Calculated properties

[DFT-HSE06] Ag2Al2S3O (#7): formation energy per atom = -1.2 eV atom⁻¹
[DFT-HSE06] HfTiSnO6 (#149): formation energy per atom = -2.7 eV atom⁻¹
[r2SCAN+rVV10] NbAu2 (#191): formation energy per atom = -0.2 eV atom⁻¹
[PET-OMAD-S (machine-learned potential)] Mg3HfZr5N3 (#8): formation energy per atom = -1.0 eV atom⁻¹
[WC] Cu2TlBSe4 (#82): formation energy per atom = -0.1 eV atom⁻¹
[LAK] MgZnCd2Te2Se2 (Cm) (remark: doubtful: it includes the strain energy of another functional's geometry): formation energy per atom = -0.8 eV atom⁻¹
[DFT-r2SCAN] KCo2P2 (#139): formation energy per atom = -0.6 eV atom⁻¹
[BEEF-vdW] NbMoN (#31): formation energy per atom = -0.5 eV atom⁻¹
[PET-OMAD-S (machine-learned potential)] V2Mo (I4/mmm): formation energy per atom = -0.1 eV atom⁻¹
[rev-vdW-DF2] SrRhGe3 (I4mm) (remark: doubtful: it includes the strain energy of another functional's geometry): formation energy per atom = -0.5 eV atom⁻¹
[r2SCAN+D3(BJ)+SOC] ordered Cd0.5Hg0.25Mg0.25S (#25): formation energy per atom = -0.9 eV atom⁻¹
[DFT-r2SCAN] Cd2Hg3ZnS6 (#8): formation energy per atom = -0.5 eV atom⁻¹
[SCAN+rVV10] B2 PdCu (#221): formation energy per atom = -0.1 eV atom⁻¹ [experiment: formation enthalpy -25.3 kJ/mol]
[PET-MAD-S 1.6 (machine-learned potential)] Ba2RhCu2 (#166): formation energy per atom = -0.1 eV atom⁻¹
[DFT-r2SCAN] Lu3TaO7 (#20): formation energy per atom = -3.7 eV atom⁻¹
[DFT (LDA)] Pb5Sb2OTe (#123): formation energy per atom = -0.3 eV atom⁻¹